Computed values

## HfTaSSe3 [No. 156], I(S) defect, 1 out of 4
vdW-DF2 results
remark: doubtful: the average over energy may be far from the value at the Fermi level itself, and can even change the other way
electronic DOS in a window of about ±0.4 eV centered on the Fermi energy: 0.321 states/eV per atom

## Pt8ZrSn7 [No. 187], dopants far apart
HSE03 results
electronic DOS in a window of about ±0.4 eV centered on the Fermi energy: 0.370 states/eV per atom

## neptunium diboride [No. 191], V(Np)× defect, supercell size: 24 atoms
OFR2 results
electronic DOS in a window of about ±0.4 eV centered on the Fermi energy: 0.884 states/eV per atom
spin polarization near the Fermi level: 0.67 %
total spin moment per cell: 1.162 μ_B
largest local magnetic moment (spin contribution): 1.920 μ_B

## Y9ZnGa2 [No. 65]
DFT-PBEsol results
electronic DOS in a window of about ±0.4 eV centered on the Fermi energy: 1.186 states/eV per atom
G_H: 27.62 GPa
Young's modulus (Voigt–Reuss–Hill average): 69.80 GPa
maximum zone-centre phonon frequency ω_max of the modelled cell: 170.1 1/cm
energy of mixing ΔE_mix (reference states: Y3Zn and Y3Ga, both in space group P4/mmm): -1.443 meV/atom
Poisson's ratio (Voigt–Reuss–Hill average): 0.264

## In3Se2S2 [No. 160], P(S) defect (site 1 of 2), 1 out of 8
DFT-HSE06 results
electronic DOS in a window of about ±0.4 eV centered on the Fermi energy: 0.127 states/eV per atom

## CoIrF6 [No. 148], V(Co)× defect, supercell size: 32 atoms
DFT-PBEsol results
electronic DOS in a window of about ±0.4 eV centered on the Fermi energy: 0.657 states/eV per atom
spin polarization near the Fermi level: -75.31 %
total spin moment per cell: 15 μ_B
largest local magnetic moment (spin contribution): 2.709 μ_B

## Mg2Sc3Ag [No. 123]
optB88-vdW results
electronic DOS in a window of about ±0.4 eV centered on the Fermi energy: 1.116 states/eV per atom

## Sc12ZrIn3 [No. 123], Sn(In) defect (site 2 of 2), 1 out of 6
DFT-HSE06 results
electronic DOS in a window of about ±0.4 eV centered on the Fermi energy: 1.053 states/eV per atom

## Ta2PdSe6 [No. 12], V(Pd)× defect, supercell size: 45 atoms
r2SCAN-L results
electronic DOS in a window of about ±0.4 eV centered on the Fermi energy: 0.269 states/eV per atom

## ZrTi2Ni9 [No. 12], Mg(Ti) defect, 1 out of 6
SG4 results
electronic DOS in a window of about ±0.4 eV centered on the Fermi energy: 0.746 states/eV per atom

## Sc4Au2HgAl [No. 12]
HSE12 results
electronic DOS in a window of about ±0.4 eV centered on the Fermi energy: 0.453 states/eV per atom

## ZrCu9Zn2 [C2/m], neutral Cu vacancy (site 2 of 3), 36-atom cell
HISS results
electronic DOS in a window of about ±0.4 eV centered on the Fermi energy: 0.365 states/eV per atom

## Zr2Pt2TeS2Se5 [Pm]
rSCAN results
electronic DOS in a window of about ±0.4 eV centered on the Fermi energy: 0.126 states/eV per atom

## NbV4Pt5 [No. 123]
DFT (LDA) results
electronic DOS in a window of about ±0.4 eV centered on the Fermi energy: 0.838 states/eV per atom

## Zr5Te4 [No. 87], Re(Zr) defect (12-fold site), 1 out of 15
OFR2 results
electronic DOS in a window of about ±0.4 eV centered on the Fermi energy: 0.625 states/eV per atom

## Sc3RhCu2Al3 [No. 189]
vdW-DF3-opt1 results
electronic DOS in a window of about ±0.4 eV centered on the Fermi energy: 0.730 states/eV per atom

## Yb2CdS4 [No. 141], V(Cd)× defect, supercell size: 28 atoms
DFT-PBEsol results
remark: doubtful: the average over energy may be far from the value at the Fermi level itself, and can even change the other way
electronic DOS in a window of about ±0.4 eV centered on the Fermi energy: 3.071 states/eV per atom

## Mg3PtPd2Zn3 [No. 189], O(i)× defect, supercell size: 27 atoms
MS2 results
electronic DOS in a window of about ±0.4 eV centered on the Fermi energy: 0.300 states/eV per atom

## Ag4Cu [I4/mmm], Zn substituting for Ag (next to 8 Ag and 4 Cu), 1 in 20
r2SCAN+SOC results
electronic DOS in a window of about ±0.4 eV centered on the Fermi energy: 0.247 states/eV per atom

## CrRhAs [P31m]
DFT-PBEsol results
remark: not the ground state
electronic DOS in a window of about ±0.4 eV centered on the Fermi energy: 0.901 states/eV per atom
spin polarization near the Fermi level: 27.97 %
largest local magnetic moment (spin contribution): 3.129 μ_B
measured: CrRhAs (P-62m): ordered moment 2.21 μB (for Cr, 3.5 K, neutron powder diffraction)

## Ag6InAl [No. 123]
DFT (LDA) results
electronic DOS in a window of about ±0.4 eV centered on the Fermi energy: 0.317 states/eV per atom

## TaNbRu5Co [P4/mmm], Fe substituting for Co, 1 in 4
HISS results
remark: doubtful: the cell isn't fully relaxed
electronic DOS in a window of about ±0.4 eV centered on the Fermi energy: 0.486 states/eV per atom
spin polarization near the Fermi level: 12.07 %
total spin moment per cell: 5.706 μ_B
largest local magnetic moment (spin contribution): 3.439 μ_B

## Rh3NiAl4 [No. 123], Ir(Rh) defect (14-fold site), 1 out of 12
DFT (LDA) results
electronic DOS in a window of about ±0.4 eV centered on the Fermi energy: 0.363 states/eV per atom

## Hf3P [No. 82], Ti(Hf) defect (14-fold site), x_Ti = 8.33%
DFT-PBEsol results
electronic DOS in a window of about ±0.4 eV centered on the Fermi energy: 0.733 states/eV per atom

## Ca2Zn3Ga4Si [No. 21], Al(Ga) defect (site 3 of 3), 1 out of 12
DFT-HSE06 results
electronic DOS in a window of about ±0.4 eV centered on the Fermi energy: 0.207 states/eV per atom

## IrO2 [P42/mnm], Se substituting for Ir, 12.5% Se
DFT-PBEsol results
electronic DOS in a window of about ±0.4 eV centered on the Fermi energy: 0.462 states/eV per atom

## CuAu-I-type PtMn
TM results
remark: doubtful: the run may have ended in a false, metastable or unconverged electronic or spin state
electronic DOS in a window of about ±0.4 eV centered on the Fermi energy: 0.554 states/eV per atom

## WMoNi2 [No. 123], Zr(W) defect, 1 out of 8
DFT-HSE06 results
electronic DOS in a window of about ±0.4 eV centered on the Fermi energy: 0.627 states/eV per atom

## SnNbVS6 [No. 156]
GAM results
electronic DOS in a window of about ±0.4 eV centered on the Fermi energy: 0.447 states/eV per atom
spin polarization near the Fermi level: 52.30 %
largest local magnetic moment (spin contribution): 1.444 μ_B

## LaZrTe3 [No. 12], Hf(Zr) defect, 1 out of 6
DFT-r2SCAN results
electronic DOS in a window of about ±0.4 eV centered on the Fermi energy: 0.515 states/eV per atom

## T′-La-438, Ru(Ni) defect (site 1 of 2), 1 out of 6
DFT-r2SCAN results
electronic DOS in a window of about ±0.4 eV centered on the Fermi energy: 0.185 states/eV per atom
spin polarization near the Fermi level: -54.25 %
total spin moment per cell: 6.443 μ_B
largest local magnetic moment (spin contribution): 1.153 μ_B

## Fe3PtPdNi3 [P4mm], neutral Pt-on-Pd antisite, 32-atom cell
r2SCAN+rVV10 results
electronic DOS in a window of about ±0.4 eV centered on the Fermi energy: 0.714 states/eV per atom
spin polarization near the Fermi level: -60.88 %
total spin moment per cell: 48.03 μ_B
largest local magnetic moment (spin contribution): 3.247 μ_B